r2SCAN run on Hf2ZrNbN4 (No. 187) finished: computed band gap = 0.00 eV
r2SCAN run on CdGa4Bi4Te (No. 160), (11-20) biaxial strain, ε = +3% finished: computed band gap = 0.00 eV
evGW0@r2SCAN run on HgZn3SeTe3 (No. 160) finished: computed band gap = 0.82 eV
DD-RSH-CAM run on CsMgAuSe2 (No. 13) finished: computed band gap = 4.00 eV
PBEsol run on AgAlSiS4 (No. 82) finished: computed band gap = 2.48 eV
HSE03 run on La3CoAl3Si2 (P-62m) finished: computed band gap = 0.00 eV
DD-RSH-CAM run on KBiS2 (No. 160), external pressure of 3 GPa finished: computed band gap = 2.33 eV; vs experimental value: KBiS2 (R-3m) at ambient pressure: band gap = 1.55 eV (powder, diffuse reflectance)
HSE06 run on CdHgZn4Se2Te4 (P2) finished: computed band gap = 0.67 eV
M11 run on Ga2STe2 (No. 44) finished: computed band gap = 6.65 eV
r2SCAN50 run on Ga3AlP2As2 (P3m1) finished: computed band gap = 4.09 eV
RS-DDH run on ordered InSe0.75S0.25 (No. 160), uniaxial strain ∥ [11-20]: -0.5% finished: computed band gap = 1.34 eV
PBE0 run on ordered Hf0.5Zr0.5O2 (No. 65) finished: computed band gap = 6.03 eV
PBEsol+DMFT run on Nb4ZnGaC2 (No. 187) finished: computed band gap = 0.00 eV
AM05 run on SrCdOSe (No. 186), in the BaCdOSe lattice finished: computed band gap = 1.29 eV
PBE0 run on InGa4Sb5 (R3m), +2.4% biaxial strain in the (0001) plane (remark: doubtful) finished: computed band gap = 0.61 eV
HSE06 run on InTiPt6 (No. 123) finished: computed band gap = 0.00 eV